Calculated properties

Q: What does DFT (r2SCAN) give for Ba2Ir2S5 (P-1, triclinic)?
A: The volume is 25.8 Å³ per atom.

Task: estimate the r2SCAN+rVV10 result for InAlNbSe5 (Pc, monoclinic).
Answer: volume 25.9 Å³ per atom

Task: estimate the r2SCAN+rVV10 result for PtVSbS6 (P21/m).
Answer: volume 20.3 Å³ per atom

Q: What does DFT (r2SCAN) give for Fe2PtH (I4mm)?
A: The volume is 10.5 Å³ per atom.

Task: estimate the DFT (r2SCAN) result for NiInC (P3m1, trigonal).
Answer: volume 14.7 Å³ per atom

Task: estimate the r2SCAN+rVV10 result for GeIrF8 (C2/c, monoclinic).
Answer: volume 12.1 Å³ per atom

Q: What does r2SCAN+rVV10 give for AlSn2Bi (P-1, triclinic)?
A: The volume is 26.1 Å³ per atom.

Q: What does DFT (r2SCAN) give for Y2MoN3 (C2/m, monoclinic)?
A: The volume is 12.9 Å³ per atom.

Task: estimate the DFT (r2SCAN) result for Heusler Co2MnGa (Fm-3m).
Answer: volume 11.4 Å³ per atom

Q: What does DFT (r2SCAN) give for NaNbO3 (Fd-3m, cubic)?
A: The volume is 14.1 Å³ per atom.
Measurements on NaNbO3 (Pbcm) find a volume of 11.92 Å³/atom (diffraction).

Q: What does r2SCAN+rVV10 give for Y4TiSb5 (P-3m1, trigonal)?
A: The volume is 28.2 Å³ per atom.

Q: What does DFT (r2SCAN) give for Mg3O2 (P-3m1)?
A: The volume is 11.7 Å³ per atom.

Task: estimate the DFT (r2SCAN) result for MgZnNiPtS4 (P42nm, tetragonal).
Answer: volume 19.4 Å³ per atom

Task: estimate the r2SCAN+rVV10 result for ScNbF7 (P42/mnm, tetragonal).
Answer: volume 14.1 Å³ per atom

Q: What does DFT (r2SCAN) give for YNbCo (P4/mmm)?
A: The volume is 19.2 Å³ per atom.

Q: What does DFT (r2SCAN) give for Sc3WN5 (C2/m, monoclinic)?
A: The volume is 12.2 Å³ per atom.

Task: estimate the r2SCAN+U result for In2CrO3 (P21/c).
Answer: volume 15.4 Å³ per atom

Q: What does r2SCAN+rVV10 give for Ba2WS5 (Pnma, orthorhombic)?
A: The volume is 26.0 Å³ per atom.

Task: estimate the HSE06+D3 result for MgGeO2(OH)2 (Pm, monoclinic).
Answer: volume 7.7 Å³ per atom

Task: estimate the DFT (r2SCAN) result for Hf3BN5 (Pbam, orthorhombic).
Answer: volume 11.5 Å³ per atom

Task: estimate the DFT (r2SCAN) result for Na3Os5Pb2 (P2/m).
Answer: volume 21.9 Å³ per atom

Task: estimate the r2SCAN+rVV10 result for ScSbSe2 (P21/m, monoclinic).
Answer: volume 27.5 Å³ per atom

Task: estimate the r2SCAN+rVV10 result for AuSnF3 (P-1).
Answer: volume 14.9 Å³ per atom

Task: estimate the hybrid DFT (HSE06) result for BaAcGe3 (Fddd, orthorhombic).
Answer: volume 31.1 Å³ per atom